Calculations on Al₂TaSr₃O₉ [P3̄m1] with r2SCAN+SOC yield a density of states within about 0.4 eV of the Fermi level of 0.344 states/eV per atom. Calculations on a neutral Hf vacancy (site 1 of 3) in ScHf5N6 [C2/m] (36-atom cell, from the pure elements) with DFT-PBEsol (remark: doubtful) yield a formation energy of 2.4 eV. With HISS, we obtain for HfScN(112̄0) [P3m1] (8.0-Å-thick slab) a theoretical band gap of 0.0 eV. Calculations on C substituting for N in K2NiPbN6O12 [Fm-3] (1 in 12) with DFT (LDA) yield a net spin moment of the cell of 3 μB and a largest spin moment on one atom of 1.287 μB. With r2SCAN+SOC, we obtain for GaTi₂(001) [Cmcm] (6.8-Å-thick slab) a density of states within about 0.2 eV of the Fermi level of 1.375 states/eV per atom. With PET-MAD-S 1.6 (machine-learned potential), we obtain for a neutral Te vacancy in Pd4Ag3Te [I4/mmm] (32-atom cell, from the pure elements) a formation energy of 2.1 eV. With DFT-r2SCAN, we obtain for SnZnAg₂S₄ [I4̄2m] a theoretical band gap of 0.7 eV. Calculations on the (101) surface of HfO2 [P42/nmc] (8.8 Å film) with GW (G₀W₀@r2SCAN) yield a theoretical smallest direct gap of 6.831 eV. Measurements on bulk HfO2 (monoclinic, P21/c) find a smallest direct gap of 5.61 eV (powder, 300 K, diffuse reflectance). Calculations on a neutral Te vacancy (site 1 of 3) in Cd₄STe₃ [R3m] (supercell size: 32 atoms) with DFT-r2SCAN yield a theoretical widest gap near the Fermi level of 0.724 eV and a theoretical gap between filled and empty levels of 0.724 eV. With DFT-PBEsol, we obtain for Ag₄TeO₅(001) [I4/m] (7.8-Å-thick slab) a surface energy of 0.7 J/m². With DFT-PBEsol, we obtain for K₃Sb₂(110) [C2/c] (19.3-Å-thick slab) a work function of 1.9 eV. With r2SCAN+D3(BJ)+SOC, we obtain for the (010) surface of YSc2Hf3N6 [C2/m] (9.6 Å film) a work function of 2.8 eV.